{"compound": "orthorhombic KV2O5", "space_group": "Pmmn", "method": "r²SCAN", "remark": "doubtful: it includes the strain energy of another functional's geometry", "energy of formation [eV/atom]": -2.59}
{"compound": "alpha-magnesium dichloride", "system": "biaxial ε_∥ = +2.4%, (0001) plane", "method": "PBE+D3(BJ)", "remark": "without LO-TO splitting", "top optical phonon [cm-1]": 326}
{"compound": "Ga8Se7S", "space_group": "Cm", "system": "+1.5% shear strain between [100] and [010]", "method": "vdW-DF", "theoretical band gap [eV]": 0.98}
{"compound": "Ag2ZnSiSe4", "space_group": "P-3m1", "method": "LDA", "density of states within about 0.2 eV of the Fermi level [states/eV per atom]": 0.411}
{"compound": "monoclinic ordered Ga0.5In1.5O3", "space_group": "Pm", "system": "ε_[100] = +3%, uniaxial", "method": "PET-OMat-S (machine-learned potential)", "energy relative to the unstrained cell [meV/atom]": 5.362, "uniaxial stress, positive in tension [GPa]": 4.380}
{"compound": "tetragonal LiAgClBr", "space_group": "P4/mmm", "method": "PBE+D3", "lowest optical phonon at the zone centre (negative if imaginary) [cm⁻¹]": -120.4}
{"compound": "hexagonal ZnS (zinc(II) sulfide)", "space_group": "P6_3/mmc", "method": "HSE06@PBE", "theoretical band gap [eV]": 1.34, "experiment": "ZnS (phase not stated): band gap 3.54 eV (298 K)"}
{"compound": "SnS", "space_group": "P63/mmc", "method": "rev-vdW-DF2", "volume [Å³/atom]": 24.9, "experiment": "SnS (Pnma): volume 24.31 Å³/atom (diffraction)"}
{"compound": "trigonal Hg3In2S6", "space_group": "P3m1", "system": "ε_[11-20] = +2%, uniaxial", "method": "rev-vdW-DF2", "mean transverse strain [%]": -0.885}
{"compound": "Bi3SbTe6", "system": "2D form, +0.8% in-plane biaxial strain", "method": "r²SCAN", "energy relative to the unstrained cell [meV/atom]": 0.941, "mean in-plane stress, positive in tension [N/m]": 0.579}
{"compound": "SnGePb14", "space_group": "Amm2", "method": "GGA-PBE", "energy of formation [eV/atom]": 0.24}
{"compound": "2H-indium(III) arsenide", "method": "r2SCAN+D3(BJ)", "remark": "without LO-TO splitting", "top optical phonon [cm-1]": 216, "experiment": "InAs (P63mc): highest zone-centre phonon 217.2 cm⁻¹ (nanostructure, 78 K, Raman scattering)"}
{"compound": "Pd2Au", "space_group": "P63/mmc", "system": "at 6 GPa", "method": "WC", "density of states within about 0.2 eV of the Fermi level [states/eV per atom]": 1.296}
{"compound": "orthorhombic Ni3Ag3Sn2", "space_group": "Pmm2", "system": "biaxial ε_∥ = +0.5%, (010) plane", "method": "SevenNet-0 (machine-learned potential)", "energy relative to the unstrained cell [meV/atom]": 0.217, "mean in-plane stress, positive in tension [GPa]": 0.443}
{"compound": "cubic MnSe (manganese(II) selenide)", "space_group": "Fm-3m", "method": "GGA-PBE", "remark": "without LO-TO splitting", "top optical phonon [cm-1]": 158}
{"compound": "monoclinic Al5BN3As3", "space_group": "Cm", "system": "external pressure of 3 GPa", "method": "GGA-PBEsol", "remark": "doubtful: the average over energy may be far from the value at the Fermi level itself, and can even change the other way", "density of states within about 0.4 eV of the Fermi level [states/eV per atom]": 0.147}
{"compound": "cubic In2O (indium(I) oxide)", "space_group": "Pn-3m", "method": "optB88-vdW+U", "volume [Å³/atom]": 22.7}
{"compound": "rhombohedral ordered LiTa0.5Nb0.5S3", "space_group": "R3", "method": "GGA-PBE", "hole mass (harmonic mean over directions) [m_e]": 0.732}
{"compound": "monoclinic Fe2Co2Pd3Ni", "space_group": "P2/m", "system": "biaxial ε_∥ = +0.8%, (001) plane", "method": "PET-OMat-S (machine-learned potential)", "volume [Å³/atom]": 13.1}
{"compound": "rhombohedral SrCu2Ga", "space_group": "R-3m", "method": "WC", "density of states within about 0.2 eV of the Fermi level [states/eV per atom]": 0.480, "mean Fermi velocity [10⁵ m/s]": 6.306}
{"compound": "hexagonal Ba3C", "space_group": "P6_3/mcm", "system": "+1% biaxial (0001) strain at constant perpendicular cell length", "method": "RPBE", "density of states within about 0.2 eV of the Fermi level [states/eV per atom]": 0.717, "energy relative to the unstrained cell [meV/atom]": 1.091, "mean in-plane stress, positive in tension [GPa]": 0.348}
{"compound": "tetragonal ordered Sc0.5Al0.5BN2", "space_group": "P-42m", "method": "GGA-PBEsol", "mean electronic relative permittivity": 6.457, "long-wavelength refractive index (mean over directions)": 2.541, "birefringence (extraordinary less ordinary index)": 0.154}
{"compound": "In4GaSb5", "space_group": "R3m", "method": "PET-OMat-S (machine-learned potential)", "energy of formation [eV/atom]": -0.11}
{"compound": "α-quartz silicon dioxide", "method": "PBE+D3(BJ)", "elastic constant C33 [GPa]": 125.3, "elastic constant C44 [GPa]": 58.85, "Poisson's ratio (Hill average)": 0.160, "longitudinal speed of sound in a polycrystal [km/s]": 6.294, "transverse speed of sound in a polycrystal [km/s]": 4.003, "elastic Debye temperature [K]": 570.0, "experiment": "C33 105.75 GPa (α-quartz, single crystal, constant electric field), C44 57.94 GPa (quartz, single crystal, constant electric field), Poisson's ratio 0.08 (α-quartz, isotropic average), longitudinal speed of sound 6.05 km/s (α-quartz, 298 K), transverse speed of sound 4.09 km/s (295 K, Voigt-Reuss-Hill average of measured elastic constants), Debye temperature 602 K (hexagonal, from elastic constants, from elastic data)"}